Computed values

In the lab, CeO2 (Fm-3m) shows a volume of 13.18 Å³/atom (298 K, diffraction). MACE-MPA-0 (machine-learned potential) predicts that fluorite cerium dioxide has a volume of 13.6 Å³/atom.

PET-OMat-S+D3(BJ) (machine-learned potential) predicts that Bi2Sb4SeTe8 (Cm) has a volume of 32.0 Å³/atom.

r²SCAN predicts that Sr4SnP (P4/mmm) has a volume of 37.0 Å³/atom.

r²SCAN gives Sr2SnP2 (Cmc21) a volume of 27.7 Å³/atom.

LDA predicts that SnPtO4 (Cmmm) has a volume of 11.4 Å³/atom.

PET-OMat-S (machine-learned potential) predicts that Pd5Cu4 (I4/mmm) has a volume of 13.9 Å³/atom.

r²SCAN predicts that Tm2Pd2In (P4/mbm) has a volume of 21.7 Å³/atom.

MACE-MPA-0 (machine-learned potential) predicts that Co2NiPt7Cu6 (P1) has a volume of 13.5 Å³/atom.

rVV10 predicts that WMoTe4 (Cmm2) has a volume of 27.1 Å³/atom.

r²SCAN predicts that Co7Cu2Ag (Amm2) has a volume of 11.6 Å³/atom.

HSE06 gives Mg4Se3O (Pm-3m) a volume of 18.0 Å³/atom.

r²SCAN+D3(BJ) gives Zr4Se3Te5 (Pm) a volume of 29.0 Å³/atom.

PET-OMat-S (machine-learned potential) gives Sc4Pd5Ag (P4/mmm) a volume of 17.8 Å³/atom.

MACE-MPA-0 (machine-learned potential) gives Na2CdGeO4 (I-4) a volume of 15.2 Å³/atom.

Experiment gives V3Pt (Pm-3n) a volume of 13.95 Å³/atom (diffraction). r²SCAN predicts that A15 V3Pt has a volume of 13.7 Å³/atom.

PBEsol predicts that CsGdSe2 (R-3m) has a volume of 31.9 Å³/atom.